Calculated properties

Calculations on FeNi$_6$Sb (P4/mmm, tetragonal) with PBEsol yield an atomic volume of 11.6 Å^3/atom. Calculations on MnCN$_2$ (P6$_3$/mmc, hexagonal) (at the lattice parameters of CoCN$_2$) with PET-OMat-S (machine-learned potential) yield a c$_{11}$ of 106.2 GPa, a c$_{12}$ of -62.52 GPa, a c$_{13}$ of 60.42 GPa, a c$_{33}$ of 308.6 GPa and a c$_{44}$ of -7.51 GPa. Calculations on Mg$_2$CdZnO$_4$ (Pm, monoclinic) with WC yield a calculated band-gap energy of 1.41 eV. Calculations on Ca$_5$B$_3$O$_9$F (Cm, monoclinic) (applied [100]–[010] shear of +2.25%) with HSE06 yield an optical absorption threshold at 10 per micron of 7.893 eV, a reflectivity at 589 nm of 5.892 %, an optical constant n at 589 nm of 1.641, an imaginary refractive index (589 nm) of 0.000, an optical constant n at 193 nm of 1.853 and an imaginary refractive index (193 nm) of 0.001. With PBE0, we obtain for ScGaAl2O6 (P-3m1) (+1.5% uniaxial strain along [0001]) a calculated band-gap energy of 5.92 eV. With PBEsol, we obtain for RhNiTi$_2$Al$_4$ (Imm2, orthorhombic) a calculated band-gap energy of 0.00 eV. Calculations on CrPt$_6$P (P4/mmm, tetragonal) with optPBE-vdW yield a mean density of states in a window of roughly ±0.2 eV centred on E$_F$ of 1.141 states/eV per atom, a degree of spin polarisation around E$_F$ of 35.81 % and a maximum local spin moment of 2.934 Bohr magnetons. With PBEsol, we obtain for ZrTi$_2$SnS$_8$ (C2/m, monoclinic) a ΔH$_f$ of -1.11 eV per atom. Calculations on PbSnO$_3$ (I4/mcm, tetragonal) with r2SCAN yield an atomic volume of 13.5 Å^3/atom. Measurements on PbSnO3 (Fd-3m) find a volume of 15.39 Å³/atom (diffraction). Calculations on C$_8$H$_8$I$_4$ (P2$_1$/c, monoclinic) with rVV10 yield an average electron effective mass of 1.78 m_0. Calculations on Sc$_3$Pt$_2$Ga (Immm, orthorhombic) with SevenNet-0 (machine-learned potential) (remark: without LO-TO splitting) yield a highest phonon wavenumber at q = 0 (without LO–TO splitting) of 238 cm-1. Calculations on ZrTiPd$_2$ (P4/mmm, tetragonal) (biaxial ε$_∥$ = -1.5%, (001) plane) with HSE03 yield a calculated band-gap energy of 0.00 eV. With PET-MAD-S 1.6 (machine-learned potential), we obtain for Zr$_4$TiTaN$_6$ (Amm2, orthorhombic) (biaxial ε$_∥$ = -1%, (100) plane) a ΔE vs. the undeformed cell of 3.843 meV per atom and a mean in-plane stress (negative in compression) of -5.582 GPa. Calculations on Co$_3$AgCu$_4$ (Cm, monoclinic) (applied [100]–[010] shear of +3.38%) with HSE06 (remark: doubtful: the cells may be in different spin or electronic states, so their differences needn't come from the stated change) yield a net spin moment of 0.74 μB/atom. Calculations on SnCuO2 (P21/m) with r2SCAN yield an atomic volume of 13.1 Å^3/atom. Calculations on Nb$_5$Ni (Cmmm, orthorhombic) with WC yield a calculated band-gap energy of 0.00 eV. With r2SCAN, we obtain for Y$_2$WMoSi$_2$C (Cm, monoclinic) (+2% strain along the [001] axis, no transverse cell relaxation) a mean nearest-neighbor separation of 2.314 Å, a minimum first-shell distance around C of 1.999 Å and a longest C bond length in the first coordination shell of 2.019 Å. With r²SCAN+D3(BJ), we obtain for Hf$_4$TiSSe$_9$ (Cm, monoclinic) an atomic volume of 24.2 Å^3/atom. With PBEsol+D3(BJ), we obtain for zincblende BeS (F-43m, cubic) (biaxial ε$_∥$ = +1%, (001) plane) an atomic volume of 14.0 Å^3/atom. Calculations on As$_2$OS$_2$ (C2/m, monoclinic) with GW (G₀W₀@PBEsol) yield a calculated direct band gap of 2.028 eV. With SCAN, we obtain for Hf$_2$Pd$_2$GaBi (P-4m2, tetragonal) (remark: doubtful: it includes the strain energy of another functional's geometry) a ΔH$_f$ of -0.71 eV per atom. Calculations on Pb$_2$SeBr$_2$ (R-3m, rhombohedral) (uniaxial [1-100] strain of -2.4%) with r²SCAN+rVV10 yield a c lattice constant of 29.92 Å, a density ρ of 6.697 g/cc, a mean nearest-neighbor separation of 3.037 Å, a minimum first-shell distance around Se of 3.064 Å, a longest Se bond length in the first coordination shell of 3.086 Å and a mean transverse strain ε$_{trans}$ of 0.821 %. With SevenNet-0 (machine-learned potential), we obtain for cubic perovskite BaPbO$_3$ an atomic volume of 16.6 Å^3/atom. As measured, BaPbO3 (C2/m) has a volume of 15.47 Å³/atom (diffraction). Calculations on Sc$_3$Ti$_5$P$_8$ (R-3m, rhombohedral) with AM05 (remark: doubtful: it includes the strain energy of another functional's geometry) yield a ΔH$_f$ of -1.27 eV per atom. Calculations on MoWCoNi$_2$Si$_4$ (C2, monoclinic) (under 12 GPa) with BEEF-vdW yield a mean density of states in a window of roughly ±0.4 eV centred on E$_F$ of 0.510 states/eV per atom. With r2SCAN, we obtain for Mg$_3$Hg$_3$Se$_4$Te$_2$ (P3m1, trigonal) (under 2 GPa) a relative volume change of -3.995 %. With GW (G₀W₀@HSE06), we obtain for trirutile-type Li$_2$TiF$_6$ (under 9 GPa) a calculated direct band gap of 9.592 eV. Calculations on beta-Sn (+2.4% strain along the [001] axis, no transverse cell relaxation) with SG4 yield a mean density of states in a window of roughly ±0.2 eV centred on E$_F$ of 0.470 states/eV per atom, a mean carrier speed at the Fermi energy of 12.63 10⁵ m/s and an applied uniaxial stress (σ > 0 for tension) of 2.096 GPa. Calculations on ZnSn$_2$Se$_3$ (I4/mmm, tetragonal) (at the lattice parameters of CdSn$_2$Se$_3$) with PBEsol yield a mean density of states in a window of roughly ±0.2 eV centred on E$_F$ of 0.135 states/eV per atom. With r2SCAN, we obtain for MgInGaSiO$_6$ (R3, rhombohedral) an atomic volume of 9.9 Å^3/atom. Calculations on Fr$_5$BrClI$_3$ (P1, triclinic) (P1 atomic arrangement with 40% mixed pairs) with r2SCAN yield an E$_{rel}$ (reference: Cm ordering, 37% unlike pairs) of 0.066 meV per atom. With r2SCAN, we obtain for CaMg$_3$Ti$_4$N$_8$ (P1, triclinic) an orientationally averaged effective hole mass (harmonic average) of 2.282 m_0.